First-principles data

compound	symmetry	functional	remark	total magnetic moment per atom [Bohr magnetons per atom]	measured
HgZn2Se3	Cc	DFT-r2SCAN	-	0.00	-
K3Ag3Bi2	R-3m	r²SCAN+rVV10	-	0.00	-
Hf6NiBi2	P-62m	DFT-r2SCAN	-	0.00	-
Co3Sn2S2	R-3m	DFT-r2SCAN	the magnetic order is undecided	0.14	saturation moment per atom 0.1243 μB (powder, magnetisation)
HgAl2Sb2O7	R32	DFT-r2SCAN	-	0.00	-
Sr2Sn	Fm-3m	DFT-HSE06	-	0.00	-
Li2CaI4	Cmmm	r²SCAN+rVV10	-	0.00	-
Co9Si4B2	I-42m	DFT-r2SCAN	-	0.42	-